{"compound": "delta-MoN", "space_group": "P63mc", "method": "rev-vdW-DF2", "incompressibility [GPa]": 349, "experiment": "bulk modulus 345 GPa (powder, synchrotron X-ray diffraction in a diamond anvil cell)"}